Calculated properties

When VAs4 (C2/c) is calculated with DFT (PBEsol), the atomic volume is 18.8 Å³/atom. When tetragonal CsRbCu2F6 (I422) is calculated with HSE03, the atomic volume is 16.4 Å³/atom. When Na3Bi (P-3c1) is calculated with hybrid DFT (HSE06), the atomic volume is 30.8 Å³/atom. When Sc2Ni3Si (P63/mmc) is calculated with PET-OMat-S (machine-learned potential), the atomic volume is 13.8 Å³/atom. We ran DFT (PBEsol) on Cd2ZnSe3 (P3m1) and found that its atomic volume is 26.1 Å³/atom. When rhombohedral Na5LiO6 (R32) is calculated with r²SCAN50, the atomic volume is 11.6 Å³/atom. When Co2Ge (Pnma) is calculated with DFT (PBEsol), the atomic volume is 11.1 Å³/atom. We ran DFT (r2SCAN) on monoclinic MoW6Al (C2/m) and found that its atomic volume is 15.7 Å³/atom. We ran DFT (r2SCAN) on orthorhombic Ta3Ti2WRu6 (Imm2) and found that its atomic volume is 15.2 Å³/atom. When orthorhombic LuScNi2Ga4 (Amm2) is calculated with r²SCAN+rVV10, the atomic volume is 15.6 Å³/atom. We ran hybrid DFT (HSE06) on monoclinic Y3PAs2 (C2/m) and found that its atomic volume is 23.9 Å³/atom. When rhombohedral Sr2NiCu (R3m) is calculated with r²SCAN+rVV10, the atomic volume is 29.4 Å³/atom. When monoclinic Mg3PdZn (C2/m) is calculated with PET-OMat-S (machine-learned potential), the atomic volume is 18.0 Å³/atom. When SrCa4Ag2 (P21/m) is calculated with r²SCAN+SOC, the atomic volume is 34.4 Å³/atom. We ran DFT (PBEsol) on orthorhombic CaTiO3 (Pnma) and found that its atomic volume is 11.1 Å³/atom. As measured, it has a volume of 11.18 Å³/atom (diffraction). We ran PET-OMAD-S (machine-learned potential) on orthorhombic Ga2SbAs (Cmmm) and found that its atomic volume is 27.0 Å³/atom. When tetragonal WTiO4 (I4_1md) is calculated with DFT (PBEsol), the atomic volume is 10.8 Å³/atom. We ran PET-MAD-S 1.6 (machine-learned potential) on ScPd3Au3 (R-3) and found that its atomic volume is 16.7 Å³/atom. When orthorhombic HgMg3Te4 (Pmm2) is calculated with DFT (r2SCAN), the atomic volume is 34.2 Å³/atom. We ran r²SCAN+SOC on cubic LaAgZn2 (Fm-3m) and found that its atomic volume is 20.7 Å³/atom. When orthorhombic Au4SnSiSb2 (Imma) is calculated with HISS, the atomic volume is 21.4 Å³/atom. When tetragonal W3Se2 (I4/mmm) is calculated with r²SCAN+rVV10, the atomic volume is 18.0 Å³/atom. When Lu2GeTe (I-42d) is calculated with hybrid DFT (HSE06), the atomic volume is 36.2 Å³/atom. When orthorhombic PdZn5 (Amm2) is calculated with DFT (PBEsol), the atomic volume is 13.7 Å³/atom.